DFT results

| crystal | symmetry | experimental value | method | result |
|---|---|---|---|---|
| Sc$_{2}$W$_{3}$O$_{12}$ | Pbcn | - | r2SCAN meta-GGA | high-frequency relative permittivity 3.01; lowest optical phonon frequency at Γ 28 1/cm; max. Gamma-point phonon frequency (incl. LO/TO splitting) 1031 1/cm |
| Ba8Hf3Zr5O24 | R-3m | - | r2SCAN meta-GGA | high-frequency relative permittivity 4.43; lowest optical phonon frequency at Γ 35 1/cm; max. Gamma-point phonon frequency (incl. LO/TO splitting) 806 1/cm; average frequency ω$_{avg}$ of the polar lattice vibrations 136 1/cm; lowest principal static relative permittivity 46.6 |
| Sr$_{2}$Be$_{2}$Al$_{2}$O$_{7}$ | R$\bar{3}$m | - | r2SCAN meta-GGA | high-frequency relative permittivity 2.55 |
| La2MgO4 | Cmce | - | PBE0 | high-frequency relative permittivity 4.15; lowest optical phonon frequency at Γ 52 1/cm; max. Gamma-point phonon frequency (incl. LO/TO splitting) 704 1/cm; average frequency ω$_{avg}$ of the polar lattice vibrations 107 1/cm |
| MnZnP7 | P1 | - | r2SCAN meta-GGA | high-frequency relative permittivity 17.35; minimum optical vibrational frequency 154 1/cm; max. Gamma-point phonon frequency (incl. LO/TO splitting) 476 1/cm; greatest of the three principal refractive indices 4.33; average Born effective charge of Mn -6.43 e |
| Zn$_{10}$Si$_{9}$P$_{16}$Te$_{4}$ | I$\bar{4}$ | - | r2SCANh | high-frequency relative permittivity 9.21; lowest optical phonon frequency at Γ 71 1/cm; max. Gamma-point phonon frequency (incl. LO/TO splitting) 505 1/cm |
| Li$_{2}$AlBTe$_{4}$ | Pc | - | B3LYP | high-frequency relative permittivity 5.93; lowest optical phonon frequency at Γ 49 1/cm; max. Gamma-point phonon frequency (incl. LO/TO splitting) 511 1/cm |
| TiO2 | P-31m | TiO2 (rutile, P42/mnm): electronic permittivity 7.37 (weighted mean over directions) | HSE06 hybrid DFT | high-frequency relative permittivity 6.30; lowest optical phonon frequency at Γ -119 1/cm; max. Gamma-point phonon frequency (incl. LO/TO splitting) 805 1/cm |
| Rh$_{2}$WO$_{6}$ | P4$_{2}$/mnm | - | r2SCAN+U | high-frequency relative permittivity 10.44; lowest optical phonon frequency at Γ 94 1/cm; max. Gamma-point phonon frequency (incl. LO/TO splitting) 829 1/cm |
| Ca$_{4}$Ta$_{2}$O$_{9}$ | P$\bar{3}$c1 | - | r2SCAN meta-GGA | high-frequency relative permittivity 3.64; lowest optical phonon frequency at Γ 68 1/cm; max. Gamma-point phonon frequency (incl. LO/TO splitting) 774 1/cm |
| P | Cmc2$_{1}$ | - | HSEsol | high-frequency relative permittivity 7.22; lowest optical phonon frequency at Γ 30 1/cm; max. Gamma-point phonon frequency (incl. LO/TO splitting) 497 1/cm |
| CaHgO$_{2}$ | Cmcm | - | r2SCAN0 | high-frequency relative permittivity 2.99; lowest optical phonon frequency at Γ 4 1/cm; max. Gamma-point phonon frequency (incl. LO/TO splitting) 770 1/cm |
| Al2Ti2SnGeSiO13 | P3 | - | r2SCAN meta-GGA | high-frequency relative permittivity 3.66; lowest optical phonon frequency at Γ 108 1/cm; max. Gamma-point phonon frequency (incl. LO/TO splitting) 1219 1/cm |
| Mn$_{7}$Ti$_{2}$O$_{18}$ | C2/m | - | PBEsol+U | high-frequency relative permittivity 8.84; lowest optical phonon frequency at Γ 131 1/cm; max. Gamma-point phonon frequency (incl. LO/TO splitting) 785 1/cm; birefringence in the static limit 1.80; lowest polar phonon frequency 156 1/cm |
| KNaNb$_{2}$O$_{6}$ | R3 | KNaNb2O6 (alloy, Amm2): electronic permittivity 4.8 (99% dense, 295 K, oscillator fit to infrared reflectivity and THz spectra) | r2SCAN meta-GGA | high-frequency relative permittivity 4.83; lowest optical phonon frequency at Γ 64 1/cm; max. Gamma-point phonon frequency (incl. LO/TO splitting) 921 1/cm; average frequency ω$_{avg}$ of the polar lattice vibrations 132 1/cm |
| In$_{4}$SnS$_{4}$ | Pa$\bar{3}$ | - | HSEsol | high-frequency relative permittivity 7.24; lowest optical phonon frequency at Γ 40 1/cm; max. Gamma-point phonon frequency (incl. LO/TO splitting) 334 1/cm |
| wurtsalt ZnZrN$_{2}$ | P3m1 | - | r2SCANh | high-frequency relative permittivity 7.38; lowest optical phonon frequency at Γ 103 1/cm; max. Gamma-point phonon frequency (incl. LO/TO splitting) 749 1/cm |
| Ti$_{9}$Sn$_{4}$O$_{26}$ | P4$_{2}$/mnm | - | B3LYP | high-frequency relative permittivity 5.36 |
| Li$_{2}$Ge$_{2}$TeSe$_{2}$ | R$\bar{3}$m | - | r2SCAN meta-GGA | high-frequency relative permittivity 15.60 |
| CaTiO$_{3}$ | R3c | CaTiO3 (Pnma): electronic permittivity 6 (from n squared) | r2SCAN meta-GGA | high-frequency relative permittivity 5.22; lowest optical phonon frequency at Γ 109 1/cm; max. Gamma-point phonon frequency (incl. LO/TO splitting) 831 1/cm; average frequency ω$_{avg}$ of the polar lattice vibrations 171 1/cm |
| TlInSe2 | R-3m | - | r2SCAN meta-GGA | high-frequency relative permittivity 10.79; minimum optical vibrational frequency 40 1/cm; max. Gamma-point phonon frequency (incl. LO/TO splitting) 200 1/cm; greatest of the three principal refractive indices 3.59; average Born effective charge of In 4.28 e |
| NdSe$_{2}$ | P2$_{1}$/c | - | r2SCAN meta-GGA | high-frequency relative permittivity 12.72 |
| GdTiMoO$_{6}$ | P2$_{1}$/c | - | HSE06, on the structure from r2SCAN+U | high-frequency relative permittivity 5.53 |
| Al$_{4}$Si$_{3}$N$_{8}$ | P3m1 | - | r2SCAN meta-GGA | high-frequency relative permittivity 4.25; lowest optical phonon frequency at Γ 166 1/cm; max. Gamma-point phonon frequency (incl. LO/TO splitting) 1113 1/cm |